{"formula": "CrMoN2", "sg": "P-3m1", "xc": "PBEsol", "lattice constant a [Å]": 2.766, "lattice constant c [Å]": 5.354, "density [g/cm³]": 8.238, "mean distance to the nearest neighbour [Å]": 2.053, "shortest distance from N to its first shell of neighbours [Å]": 2.021, "longest distance from N to its first shell of neighbours [Å]": 2.149}
{"formula": "Li2TaNbO6", "sg": "R3", "case": "-1.6% uniaxial deformation along [0001]", "xc": "PBE", "lattice constant a [Å]": 5.211, "lattice constant c [Å]": 13.74, "density [g/cm³]": 5.918, "mean distance to the nearest neighbour [Å]": 1.942, "shortest distance from Ta to its first shell of neighbours [Å]": 1.915, "longest distance from Ta to its first shell of neighbours [Å]": 2.101}
{"formula": "DyMn6Sn6", "sg": "P6/mmm", "experimental value": "a = 5.529, c = 9.013 Å", "xc": "PBE", "lattice constant a [Å]": 5.451, "lattice constant c [Å]": 8.983}
{"formula": "Mg2FeZn2O5", "sg": "C2/m", "xc": "PBE+U", "lattice constant a [Å]": 5.273, "lattice constant b [Å]": 3.052, "lattice constant c [Å]": 12.59, "β of the conventional cell [°]": 97.20}
{"formula": "VTaSe4", "sg": "P-6m2", "case": "FM spin arrangement", "xc": "PBE+D3(BJ)", "lattice constant a [Å]": 3.367, "lattice constant c [Å]": 12.46, "density [g/cm³]": 7.436, "mean distance to the nearest neighbour [Å]": 2.542}
{"formula": "face-centered cubic gold", "case": "at 12 GPa", "experimental value": "Au (fc cubic, Fm-3m) at ambient pressure: density = 19.3 g/cm³ (293 K); Au (fcc, Fm-3m) at ambient pressure: a = 4.079 Å (298 K, X-ray diffraction)", "xc": "PBEsol", "lattice constant a [Å]": 4.004, "density [g/cm³]": 20.38, "mean distance to the nearest neighbour [Å]": 2.831, "shortest distance from Au to its first shell of neighbours [Å]": 2.831, "longest distance from Au to its first shell of neighbours [Å]": 2.831, "change in volume [%]": -5.601}
{"formula": "MnFe2Co2", "sg": "Fmmm", "case": "-2% biaxial strain parallel to (001)", "xc": "PBE", "lattice constant a [Å]": 2.736, "lattice constant b [Å]": 3.922, "lattice constant c [Å]": 20.35, "density [g/cm³]": 8.653, "mean distance to the nearest neighbour [Å]": 2.391, "shortest distance from Mn to its first shell of neighbours [Å]": 2.391}
{"formula": "HfTaS3Se", "sg": "P3m1", "case": "-1.5% uniaxial deformation along [1-100]", "xc": "PBE+D3(BJ)", "lattice constant a [Å]": 3.458, "lattice constant c [Å]": 11.72, "density [g/cm³]": 7.247, "mean distance to the nearest neighbour [Å]": 2.514, "shortest distance from Hf to its first shell of neighbours [Å]": 2.508, "longest distance from Hf to its first shell of neighbours [Å]": 2.521}